## ZnMgPI, sheet, +3% in-plane uniaxial strain perpendicular to the shortest lattice vector
HSE06@PBE results
calculated energy band gap: 1.73 eV

## MoTiN₂ (#9), -0.75% biaxial strain parallel to (100)
PET-OMat-S (machine-learned potential) results
total energy per atom referenced to zero strain: 1.850 meV per atom
mean in-plane stress σ_∥ (positive = tensile): -4.100 GPa

## FeAgSiO₄ (#62)
r²SCAN results
magnetic moment per atom: 0.00 μB per atom

## Hf₂SrBaO₆ (#123), under 5 GPa pressure
PBE0 results
calculated direct band gap: 6.247 eV

## TiZrO₄ (#51), under uniaxial strain of +0.75% in the [010] direction
PBEsol results
a-axis lattice constant: 3.890 Å
cell parameter along the b axis: 3.908 Å
lattice parameter c: 10.10 Å
mass per unit volume: 4.391 g/cm^3
nearest-neighbor distance averaged over all atoms: 1.985 Å
minimum first-shell distance around Zr: 2.031 Å
experiment: unstrained TiZrO4 (orthorhombic, Pbcn): density 5.15 g/cm³ (theoretical density from unit cell)

## MoSSe (#187), +0.75% biaxial strain parallel to (0001)
LDA results
total energy per atom referenced to zero strain: 1.593 meV per atom
mean in-plane stress σ_∥ (positive = tensile): 1.926 GPa

## CuPt-type GaInP₂
PBE results
hole effective mass (harmonic mean over directions): 0.142 m0

## NaTaO3 (R3c)
PBE results
remark: doubtful: it includes the strain energy of another functional's geometry
formation energy from the elements: -2.64 eV per atom
experiment: NaTaO3 (orthorhombic perovskite, Pnma): formation enthalpy -1378 kJ/mol (powder, 298 K, oxide melt solution calorimetry with thermochemical cycle)